Calculated properties

NaDyCrO<sub>4</sub> (sodium dysprosium chromium oxide) in Cmme by PBE+U -> volume 12.3 Å³ per atom
ZnSiN<sub>2</sub> in R3m by PBEsol -> formation energy -0.62 eV per atom
Ge<sub>5</sub>SiN<sub>8</sub> in F-43m by revPBE -> formation energy 0.09 eV per atom
GaIn<sub>3</sub>Se<sub>2</sub>S<sub>2</sub> in R3m, (0001) plane strained biaxially by +2.4%, remaining dimensions unchanged by MACE-MPA-0+D3(BJ) (machine-learned potential) -> energy relative to the unstrained cell 9.920 meV/atom, mean in-plane stress, positive in tension 2.298 GPa
Sn<sub>3</sub>SiS<sub>8</sub> in P-3m1 by PBE+D3(BJ) -> hole mass (harmonic mean over directions) 1.070 m_e
PbSnP<sub>2</sub> (lead tin phosphide) in P3m1 by PET-OMAD-S+D3(BJ) (machine-learned potential) -> lowest optical phonon at the zone centre (negative if imaginary) 27.33 cm⁻¹
Lu in P63/mmc by r2SCAN -> volume 29.1 Å³ per atom; vs lab value: volume = 29.69 Å³/atom (diffraction)
FeMgClBr<sub>3</sub>, nanosheet, uniaxial strain ε<sub>yy</sub> = +2%, y in-plane and ⊥ shortest lattice vector by PBEsol -> work function 5.22 eV
LiAgF<sub>2</sub> (lithium silver fluoride) in R-3m by GW (G₀W₀@PBEsol) -> calculated band gap 3.45 eV
MnP-type FeP, (001) biaxial strain, ε = +3% by PBEsol -> lattice constant a 5.252 Å, lattice constant b 3.095 Å, lattice constant c 5.598 Å, density 6.337 g/cm³, mean distance to the nearest neighbour 2.222 Å, shortest distance from P to its first shell of neighbours 2.222 Å; vs lab value: FeP (orthorhombic MnP-type, Pnma): a = 5.203, b = 3.108, c = 5.802 Å (Pnma setting, powder X-ray diffraction, on the paper's own axes); unstrained FeP (Pnma): density = 6.24 g/cm³ (X-ray)
BaSb<sub>2</sub> (barium antimonide) in C2/m by PBEsol -> density 5.979 g/cm³, mean distance to the nearest neighbour 3.179 Å, lattice constant a 9.548 Å, lattice constant b 4.572 Å, lattice constant c 4.893 Å, β of the conventional cell 97.97 °
ZrGeSi<sub>2</sub>O<sub>8</sub> in C2/m, (001) biaxial strain, ε = +1.6% by HSE06@PBE -> calculated band gap 5.04 eV
Zr<sub>5</sub>Al<sub>2</sub>C<sub>3</sub> (zirconium aluminum carbide) in R-3m, (0001) biaxial strain, ε = -3% by PBEsol -> lattice constant a 3.203 Å, lattice constant c 52.39 Å, density 5.844 g/cm³, mean distance to the nearest neighbour 2.399 Å, shortest distance from Zr to its first shell of neighbours 2.210 Å, longest distance from Zr to its first shell of neighbours 2.331 Å
Ti<sub>4</sub>CoAlN<sub>2</sub> (titanium cobalt aluminum nitride) in P-6m2, uniaxial strain ∥ [0001]: +1.5% by r2SCAN -> volume 12.4 Å³ per atom
ScGa<sub>2</sub>Y<sub>3</sub>N<sub>6</sub> (scandium gallium yttrium nitride) in Cm by PET-MAD-S 1.6 (machine-learned potential) -> formation energy -1.37 eV per atom
4H-SiC, -2.4% uniaxial deformation along [0001], cell otherwise fixed by PET-OMat-S (machine-learned potential) -> lowest optical phonon at the zone centre (negative if imaginary) 191.9 cm⁻¹
ZrSnS<sub>4</sub> (zirconium tin sulfide) in P2/m by PBE+D3(BJ) -> volume 22.3 Å³ per atom
TaWSi4 in Cmmm by r2SCAN -> lowest optical phonon at the zone centre (negative if imaginary) 147.4 cm⁻¹
Ir<sub>3</sub>RuGeSi<sub>3</sub> in R3 by LDA -> density of states within about 0.2 eV of the Fermi level 0.543 states/eV per atom
CsCuCl<sub>3</sub> (cesium copper chloride) in C222<sub>1</sub>, (001) biaxial strain, ε = -1% by BLYP+D3 (remark: doubtful: the gap is so narrow that the bands may be inverted) -> hole mass (harmonic mean over directions) 1.849 m_e
TaMo2C3 in P-6m2, +0.8% uniaxial strain along [0001] by PET-OMat-S (machine-learned potential) -> volume 10.8 Å³ per atom
HfTaNb<sub>4</sub>N<sub>6</sub> (hafnium tantalum niobium nitride) in Pm, uniaxial strain ∥ [010]: -2.4% by r2SCAN -> density of states within about 0.4 eV of the Fermi level 0.273 states/eV per atom, energy relative to the unstrained cell 10.85 meV/atom, uniaxial stress, positive in tension -13.33 GPa
HfGeSi<sub>4</sub>N<sub>8</sub> in Pm, (001) biaxial strain, ε = +2.4% by SevenNet-l3i5 (machine-learned potential) -> energy relative to the unstrained cell 12.90 meV/atom, mean in-plane stress, positive in tension 7.081 GPa
HfCdSi<sub>2</sub>O<sub>7</sub> in C2, (100) biaxial strain, ε = -0.8% by PBEsol -> electron effective mass 0.47 electron masses
alpha-cristobalite GeO<sub>2</sub> by SCAN -> electron effective mass 0.44 electron masses
intermetallic YTaAg<sub>2</sub>Cu<sub>8</sub> in R3m by PBE -> volume 14.5 Å³ per atom
Ta<sub>2</sub>Si (tantalum silicide) in I4/mcm, (100) biaxial strain, ε = +2% by r2SCAN -> lowest optical phonon at the zone centre (negative if imaginary) 98.85 cm⁻¹
AlGaNAs in R3m, uniaxial strain ∥ [0001]: +1% by revPBE -> calculated band gap 0.00 eV
Cd<sub>2</sub>SeTe in P-4m2 by PBE+U -> volume 33.0 Å³ per atom
wurtzite BN, (0001) biaxial strain, ε = +1.5% by non-SCC DFTB (tight binding) -> lowest optical phonon at the zone centre (negative if imaginary) 458.0 cm⁻¹
BaPCl in I4mm by optB88-vdW -> volume 32.1 Å³ per atom
Al<sub>5</sub>Y<sub>2</sub>BN<sub>8</sub> in P3m1, under an applied pressure of 3 GPa by SCAN -> calculated band gap 1.85 eV